DFT results

compound  symmetry  case  functional  remark  result  measured
potassium lanthanum tungsten oxide (KLaWO4)  I4mm  -  GGA-PBEsol  doubtful: it includes the strain energy of another functional's geometry  formation energy -2.4 eV/atom  -
HfTiV4H8  I-4  -  PET-OMAD-S (machine-learned potential)  -  volume 8 Å³/atom  -
molybdenum tungsten sulfide (MoW2S9)  Cmmm  -  GGA-PBE  -  formation energy -0.1 eV/atom  -
Ga2AlP2Sb  Imm2  fixed Ga2AlAs2Sb cell  HSEsol  -  calculated smallest direct gap 1.192 eV  -
cubic perovskite strontium titanate  -  +3% [111] uniaxial strain  GGA-PBE  -  mean electron effective mass 0.58 m_e  SrTiO3 (Pm-3m): electron mass 1.8 mₑ (roughly, a density-of-states mass, at light doping, below 9 K, from the electronic specific heat, on Nb-doped single crystals)
Cs2BiSbTe4  C2/m  -  DFT-LDA  -  calculated band gap 0.7 eV  -
thallium carbonate  C2/m  +4.5% biaxial strain parallel to (010), zero out-of-plane strain  AM05  doubtful  hole mass (harmonic mean over directions) 3.485 m_e  -
Sn4SSe3  Pm  -  rev-vdW-DF2  -  volume 27 Å³/atom  -
lanthanum scandium indium nitride (LaSc4InN6)  C2/m  -  rSCAN  -  calculated band gap 1.3 eV  -
intermetallic Fe2CoPt2Ir3  Pmm2  -  GGA-PBEsol  -  longest distance from Fe to its first shell of neighbours 2.738 Å  -
NiI2  C2/m  -2.4% uniaxial strain along [100]  r2SCAN+rVV10  -  net magnetic moment 0.0 μB/atom  -
Ge3Si5  Amm2  (001) in-plane biaxial strain of +4.5%  Tersoff (force field)  -  energy relative to the unstrained cell 36.55 meV/atom; mean in-plane stress, positive in tension 5.923 GPa  -
full-Heusler MnCo2Ga  -  -  GGA-PBEsol  -  net magnetic moment 1.0 μB/atom  saturation moment per atom 1.012 μB (L21 full Heusler (Cu2MnAl type), magnetometry)
iridium germanide (Ir3Ge7)  Im-3m  -  GGA-PBEsol  -  calculated band gap 0.0 eV  band gap 0 eV (a metal, no gap)
In4TeSe2S  P3m1  P3m1 atomic arrangement with 0% mixed pairs  PET-MAD-S 1.6 (machine-learned potential)  doubtful: it includes the strain energy of another functional's geometry  energy relative to the P3m1 order with 25% unlike pairs -1.092 meV/atom  -
intermetallic Mn2FeNi3  Pmmm  -  GGA-PBEsol  doubtful  net magnetic moment 1.1 μB/atom  -
MoFeCu2  Pmmm  on the lattice of MoFePt2  GGA-PBEsol  -  density of states within about 0.4 eV of the Fermi level 0.967 states/eV per atom; largest spin moment on one atom 2.624 μB  -
Hf2TiMoN4  R3m  -  PET-OMAD-S (machine-learned potential)  -  bulk modulus 248 GPa  -
sodium manganese vanadium oxide (Na2MnV3O8)  R3  -  GGA-PBE  not the ground state; doubtful: the gap is so narrow that the bands may be inverted  mean electron effective mass 3.46 m_e  -
tungsten triselenide  P4/ncc  -  r2SCAN+D3(BJ)  -  mean electron effective mass 0.36 m_e  -
magnesium zinc oxide (MgZnO2)  P-4m2  +2.4% biaxial strain parallel to (001), zero out-of-plane strain  GLLB-SC  -  hole mass (harmonic mean over directions) 1.158 m_e  -
L12 Ni3Fe  Pm-3m  -  r2SCAN meta-GGA  -  volume 11 Å³/atom  volume 11.14 Å³/atom (diffraction)
sodium strontium indium phosphide (NaSrIn3P4)  P-43m  (001) in-plane biaxial strain of +3%  PET-OMAD-S+D3(BJ) (machine-learned potential)  -  volume 27 Å³/atom  -
indium gallium aluminum oxide (In2GaAlO6)  Cm  (100) in-plane biaxial strain of -3.6%  GGA-PBEsol  -  volume 11 Å³/atom  -